Calculated properties

DFT-r2SCAN gives K2S [Fm-3m] a cell volume per atom of 34 Å^3/atom. As measured, K2S (Fm-3m) has a volume of 33.65 Å³/atom (diffraction).
MACE-MPA-0 (machine-learned potential) gives GeC$_{3}$O$_{8}$ [C2] a cell volume per atom of 9 Å^3/atom.
PBEsol+U predicts that MnSe (manganese selenide) [R$\bar{3}$m] has a cell volume per atom of 20 Å^3/atom. In the lab, MnSe (P63mc) shows a volume of 24.70 Å³/atom (diffraction).
DFT-PBE gives Pt$_{2}$Si$_{3}$ [P6$_{3}$/mmc] a cell volume per atom of 16 Å^3/atom.
PBE+D3(BJ) predicts that H$_{2}$Sb$_{2}$HfO$_{6}$ [P$\bar{3}$m1] has a cell volume per atom of 15 Å^3/atom.
PET-OMat-S+D3(BJ) (machine-learned potential) predicts that Ga2SeS [P3m1] has a cell volume per atom of 23 Å^3/atom.
PET-OMat-S (machine-learned potential) predicts that W3MoO12 [P4] (-1% biaxial strain in the (100) plane) has a cell volume per atom of 14 Å^3/atom.
DFT-PBEsol gives CrN (chromium nitride) [I4/mmm] (-1.2% biaxial strain in the (100) plane) a cell volume per atom of 8 Å^3/atom. In the lab, unstrained CrN (Fm-3m) shows a volume of 8.92 Å³/atom (diffraction).